Calculations on BaCaIn2Al2Te8 (P422) with r²SCAN+D4 yield an electron effective mass of 0.24 m₀. With DD-RSH-CAM, we obtain for HgBeZn2S2Se2 (P2) a calculated E_gap of 2.5 eV. Calculations on Zn4Se2STe (I-42m) with DFT (PBEsol) yield a bulk modulus B of 64 GPa. With HISS, we obtain for Y2C electride (R-3m) (+4.5% shear strain between [11-20] and [1-100]) a D(E) averaged from about 0.2 eV below to about 0.2 eV above EF of 0.385 states/eV per atom, a Fermi-surface average of vF of 2.086 10⁵ m/s, a strain energy per atom of 9.854 meV/atom and a shearing stress (τ) of 3.013 GPa. With HISS, we obtain for AlB2 (aluminum diboride) (P6/mmm, no. 191) (uniaxial [0001] strain of +0.5%) a V/N of 8 Å³ per atom. Calculations on SrBa2B2O6 (R-3m, no. 166) with HISS yield a calculated E_gap of 6.0 eV. With DFT-LDA, we obtain for ordered Ga0.5Al0.5As (R3m, no. 160) (in the GaAlP2 lattice) a calculated E_gap of 0.0 eV. With r2SCAN meta-GGA, we obtain for SnSiC (Imm2, no. 44) (remark: without LO-TO splitting) a highest-frequency Γ mode without LO–TO splitting of 614 1/cm. With r2SCAN meta-GGA, we obtain for Pb2HfO6 (P-31m, no. 162) a crystallographic density Dx of 9.633 g/cm3, a mean nearest-neighbour distance of 2.123 Å, a unit-cell edge length a of 5.476 Å, a c-axis length of 4.573 Å and an average of the 6 shortest interatomic distances from the Pb site of 2.178 Å. Calculations on ordered Mg0.25Cd0.75S (P-43m, no. 215) with rev-vdW-DF2 yield a V/N of 25 Å³ per atom. With GFN1-xTB (tight binding), we obtain for ordered AlP0.75Sb0.25 (Amm2, no. 38) (uniaxial [100] strain of -1%) a V/N of 22 Å³ per atom. Calculations on InP (indium phosphide) (P4/nmm, no. 129) with r²SCAN+rVV10 yield a V/N of 22 Å³ per atom. In experiments on InP (F-43m), the volume is 25.27 Å³/atom (diffraction). Calculations on L12 MnNi3 (Pm-3m, no. 221) (in the Ni3Pd lattice) with DFT-LDA (remark: without LO-TO splitting) yield a highest-frequency Γ mode without LO–TO splitting of 260 1/cm. With DFT (PBEsol), we obtain for MgZnTe2 (Pmc21) (+2.4% biaxial strain in the (100) plane, other dimensions held) a static k value of 10. Calculations on Zn3Cd2NiO6 (R3, no. 146) with HSE06 hybrid DFT yield a largest atomic spin magnetic moment of 1.692 μ_B. With PBEsol+SOC, we obtain for In2Mg6Ba (P4/mmm, no. 123) a D(E) averaged from about 0.2 eV below to about 0.2 eV above EF of 0.432 states/eV per atom.